GGA-PBEsol predicts that MnCo$_2$Sn (Fm-3m, cubic) (+1.5% uniaxial strain parallel to [110]) has a minimum optical phonon frequency ω$_{min}$ at the Γ point (imaginary modes negative) of 199.1 cm^-1.
LAK predicts that Cd$_2$PbSe$_2$S$_2$ (Fmm2, orthorhombic) has an orientationally averaged effective hole mass (harmonic average) of 0.489 m_e.
rVV10 predicts that InSiS$_3$ (P-31m, trigonal) (+1% (0001) biaxial strain) has a minimum optical phonon frequency ω$_{min}$ at the Γ point (imaginary modes negative) of 45.46 cm^-1.
GGA-PBEsol predicts that CdZn$_6$O$_7$ (R3m, rhombohedral) has an E$_{form}$ of -1.4 eV atom⁻¹.
HSE06 predicts that MoAlB$_4$ (Immm, orthorhombic) has an atomic volume of 8 Å^3/atom.
GGA-PBEsol predicts that BaRuIrGe2 (I-4m2) has a N(E) within ~0.2 eV of E$_F$ of 0.382 states/eV per atom, a Hill-averaged shear modulus G$_H$ of 56.40 GPa, a Hill-averaged Young's modulus of 137.3 GPa, a second-order elastic constant C$_{11}$ of 185.7 GPa, a second-order elastic constant C$_{12}$ of 75.30 GPa and a second-order elastic constant C$_{13}$ of 47.50 GPa.
GGA-PBEsol predicts that Cu4Zn2Si2Se7S (Pm) has an orientationally averaged effective hole mass (harmonic average) of 0.302 m_e, a Hill-averaged shear modulus G$_H$ of 31.06 GPa, a Hill-averaged Young's modulus of 81.85 GPa, a highest zone-center phonon frequency of the computed cell of 452.0 cm^-1, an E$_{mix}$ (ref. Cu$_2$ZnSiS$_4$ and Cu$_2$ZnSiSe$_4$, both Pmn21) of 0.283 meV/atom and a Hill-averaged Poisson ratio of 0.318.
HLE17 predicts that RbInSbH (P3m1, trigonal) has an average electron effective mass of 0.09 m_e.
HSE06 predicts that ZrHf$_2$Ru$_3$ (P4/mmm, tetragonal) has a computed bandgap energy of 0.0 eV.
HSE06 predicts that TaW$_2$MoAs$_4$ (Amm2, orthorhombic) (cell parameters taken from TaW$_2$MoP$_4$) has a computed bandgap energy of 0.0 eV.
PBEsol+D3(BJ) gives Sb$_4$SSe$_3$Te$_2$ (R3m, rhombohedral) a computed bandgap energy of 0.3 eV.
RS-DDH+SOC gives BiInSb2S6 (Cm) a computed lowest direct bandgap of 1.344 eV.
optB88-vdW gives Ti$_2$CdN (Cmcm, orthorhombic) a N(E) within ~0.2 eV of E$_F$ of 0.756 states/eV per atom.
GGA-PBEsol gives Ca$_3$GaN (Pm-3m, cubic) (remark: doubtful: two programs disagree under PBEsol) a ρ(300 K) of 44 μΩ-cm.
HSE06 gives SrAu$_2$GeSn (Imm2, orthorhombic) an E$_{form}$ of -0.5 eV atom⁻¹.
PET-OMat-S (machine-learned potential) gives TiIrCdAl (F-43m, cubic) an E$_{form}$ of -0.4 eV atom⁻¹.
HSE06 predicts that Cu3BiS4 (P-43m) has a computed bandgap energy of 0.0 eV.
Experimentally, Ti (P63/mmc) has a volume of 17.64 Å³/atom (diffraction). MACE-MPA-0 (machine-learned potential) gives α-titanium (P6$_3$/mmc, hexagonal) an atomic volume of 17 Å^3/atom.
r²SCAN gives Ti$_3$Ir$_2$NiInAl$_2$ (Amm2, orthorhombic) an E$_{form}$ of -0.8 eV atom⁻¹.
HSE06 gives RbCN (Pmmn, orthorhombic) (cell parameters taken from KCN) a computed bandgap energy of 6.6 eV.
r²SCAN gives Ca4Po3Te (Pm-3m) (+1.2% biaxial strain in the (001) plane) a total energy per atom referenced to zero strain of 2.700 meV/atom and a mean in-plane stress (negative in compression) of 1.015 GPa.
r²SCAN predicts that VCr3B2 (Fmm2) (+1.6% uniaxial strain along [001]) has a minimum optical phonon frequency ω$_{min}$ at the Γ point (imaginary modes negative) of -128.8 cm^-1.
AM05 gives Mg$_2$Si$_2$PSbAs$_2$ (C2, monoclinic) (remark: doubtful) a one-third of the trace of the high-frequency dielectric tensor of 10.77 and a long-wavelength index of refraction (isotropic average) of 3.281.
r²SCAN predicts that CrIr$_5$ (Cmmm, orthorhombic) (cell parameters taken from CrCu$_5$) has a minimum optical phonon frequency ω$_{min}$ at the Γ point (imaginary modes negative) of 146.1 cm^-1.
WC predicts that TaPt (P4/nmm) (remark: doubtful: it includes the strain energy of another functional's geometry) has a relative energy E$_{rel}$ (reference: P4/mmm structure) of 45.71 meV/atom.
r²SCAN gives HfCoNiSi3 (R3m) (at 8 GPa) (remark: without LO-TO splitting) a top zone-centre optical mode of 372 cm^-1.
r²SCAN gives Ba$_2$LaNbO$_6$ (C2/m, monoclinic) (uniaxial [010] strain of +2%, laterally clamped) a minimum optical phonon frequency ω$_{min}$ at the Γ point (imaginary modes negative) of 49.14 cm^-1, a one-third of the trace of the high-frequency dielectric tensor of 4.474 and a long-wavelength index of refraction (isotropic average) of 2.115.
PBEsol+DMFT predicts that Ru$_4$CN$_2$O (P2/m, monoclinic) has a largest paramagnetic-state d-shell local moment at long times of 0.223 Bohr magnetons, a maximum equal-time d-shell moment of 1.564 Bohr magnetons and a mass enhancement m*/m of 1.222.
r²SCAN predicts that CsRbSn$_2$O$_3$ (R-3m, rhombohedral) has an orientationally averaged effective hole mass (harmonic average) of 0.267 m_e.
HSE06+D3(BJ) predicts that LiHgBr3 (C2/m) has a minimum optical phonon frequency ω$_{min}$ at the Γ point (imaginary modes negative) of 16.09 cm^-1.
LDA predicts that TlK$_4$CuO$_2$S (P4/mmm, tetragonal) (remark: doubtful) has an orientationally averaged effective hole mass (harmonic average) of 3.227 m_e.
r²SCAN predicts that Ga$_2$Al$_2$AsSb$_3$ (Cm, monoclinic) (cell parameters taken from Ga$_2$Al$_2$PSb$_3$) (remark: without LO-TO splitting) has a top zone-centre optical mode of 347 cm^-1.